1. Tl₂ZnSnSe₄ (space group No. 121): GGA-PBEsol lowest q = 0 optical phonon frequency ν_opt (minus sign if imaginary) 21.21 cm^-1
2. PbMn₂O₆ (space group No. 162), (112̄0) face, 7.4 Å thick layer: r²SCAN (remark: not the ground state) surface energy γ 1.3 J/m2
3. Na₂CdBr₄ (space group No. 65), rubidium-for-sodium substitution, 1-in-8 replacement: PET-MAD-S 1.6 (machine-learned potential) substitutional energy 0.0 eV
4. Zr₄N₃ (space group No. 2), phosphorus-for-nitrogen substitution (site 1 of 2), 1-in-12 replacement: GGA-PBEsol substitutional energy 2.6 eV
5. LaCu₆In₆ (space group No. 12), lead-for-indium substitution (site 2 of 3), 1-in-12 replacement: HSE12 density of electronic states g(E) within roughly 0.4 eV on either side of the Fermi level 0.222 states/eV per atom
6. Sc₄RuIr₃ (space group No. 139), hafnium-for-scandium substitution, 1-in-16 replacement: N12 density of electronic states g(E) within roughly 0.4 eV on either side of the Fermi level 0.283 states/eV per atom
7. Cd₃SnSe₄ (space group No. 121): GGA-PBEsol hole eff. mass (directional harmonic avg.) 0.716 m_e
8. In₅GaP₂Sb₄ (space group No. 1): r²SCAN unit-cell parameter a 4.429 Å, lattice constant b 7.686 Å, lattice parameter c 11.74 Å
9. Pt: BEEF-vdW atomic volume 16 Å³ per atom; vs experiment: volume 15.08 Å³/atom (diffraction)
10. Pd₁₂Ag₃Ge (space group No. 123), neutral germanium-on-palladium antisite (site 1 of 5), 32-atom supercell: r²SCAN density of electronic states g(E) within roughly 0.4 eV on either side of the Fermi level 0.754 states/eV per atom
11. FePtPdNi (space group No. 119), (100) face, 3.8 Å thick layer: HSE theoretical Eg 0.0 eV
12. TlHgAsS₃ (space group No. 64), gold-for-mercury substitution, 1-in-4 replacement: TM (remark: doubtful) net spin magnetisation per cell 0.110 μ_B, largest on-site spin moment 0.031 μ_B
13. Ti₄GaAlN₂ (space group No. 187), neutral titanium-site vacancy (site 1 of 2), 32-atom supercell: HSE density of electronic states g(E) within roughly 0.4 eV on either side of the Fermi level 0.297 states/eV per atom
14. LaSi₂TaO₈ (space group No. 82), neutral interstitial silicon, relative to the pure elements, supercell of 24 atoms: HSE (remark: doubtful: it includes the strain energy of another functional's geometry) energy of formation 3.6 eV
15. Mg3CdZn2Te6 (space group P1), S substituting for Te (site 5 of 6), 1 in 24: LDA (remark: doubtful: it includes the strain energy of another functional's geometry) substitutional energy -1.2 eV
16. Al₂GeO₅ (space group No. 63), (001) face, 14.2 Å thick layer: GGA-PBEsol conduction band minimum below the vacuum level 4.7 eV
17. HgZn₂SSe₂ (space group No. 8), (010) face, 4.0 Å thick layer: SCAN+rVV10 IP 6.0 eV
18. FeNi₃B₂ (space group No. 5), neutral nickel-site vacancy (next to 4 B, 4 Fe and 7 Ni), 36-atom supercell: GGA-PBEsol density of electronic states g(E) within roughly 0.4 eV on either side of the Fermi level 0.701 states/eV per atom, degree of spin polarisation around EF -22.62 %, net spin magnetisation per cell 13.17 μ_B, largest on-site spin moment 2.179 μ_B
19. Cu₂TeBr₆ (space group No. 148), nanosheet, 2-layer stack: HSE06+D3 mean nearest-neighbour (NN) spacing 2.415 Å, separation of the outermost nuclei along the surface normal 9.826 Å, mean interlayer spacing ⟨d⟩ 6.599 Å
20. MgPtAs (space group F-43m), (110) surface, 6.4 Å film: LDA theoretical Eg 0.0 eV
21. HfWTi₂O₈ (space group No. 5), neutral interstitial hafnium, relative to the pure elements, supercell of 36 atoms: r²SCAN energy of formation -0.2 eV
22. clinopyroxene NaMnGe₂O₆: HISS theoretical largest energy gap near the Fermi level 3.847 eV, theoretical energy gap between occupied and unoccupied states 3.847 eV, largest on-site spin moment 3.511 μ_B; vs experiment: ordered moment 1.92 μB (for Mn, 3 K, neutron powder diffraction)
23. FePt₃ (space group No. 123), zinc-for-iron substitution, 1-in-8 replacement: TASK density of electronic states g(E) within roughly 0.4 eV on either side of the Fermi level 0.630 states/eV per atom, degree of spin polarisation around EF -0.19 %, net spin magnetisation per cell 5.203 μ_B, largest on-site spin moment 3.706 μ_B
24. Ti₆Sn₂Pt (space group No. 189): r²SCAN atomic volume 18 Å³ per atom